How well do first-principles methods describe C3H8Cl5N2NaO2Os (P-1)?

Volume: calculated: r²SCAN+rVV10 13.16 Å³/atom | experiment: 13.57 Å³/atom (100 K, diffraction)